First-principles data

formula	space group	expt.	method	remark	formation energy [eV/atom]
Ni2ZrZn	No. 123	-	HSE06	-	-0.3
TiTa2N3	No. 194	-	PET-MAD-S 1.6 (machine-learned potential)	-	-1.3
MnTaRb2F6	No. 225	-	PBEsol	-	-2.2
BeZnSe2	R-3m	-	LDA	-	-0.3
hexagonal ditantalum nitride	No. 162	formation enthalpy -270.7 kJ/mol, or -0.9352 eV/atom (298.15 K, combustion bomb calorimetry)	HSE06	doubtful: it includes the strain energy of another functional's geometry	-1.0
Cd3BeTe4	No. 121	-	LDA	-	-0.4
CrCdInF6	P312	-	r2SCAN+rVV10	-	-2.6
AlAu6Mo	No. 123	-	PBEsol	not the ground state	0.1
ErSeF	No. 129	-	SOGGA	doubtful: it includes the strain energy of another functional's geometry	-2.7
ReVSb4	No. 8	-	TM	-	0.0
BiIn6Ba2Sb	No. 38	-	PBEsol	-	-0.4
Lu4SnC2Sb	P-6m2	-	BEEF-vdW	-	-0.6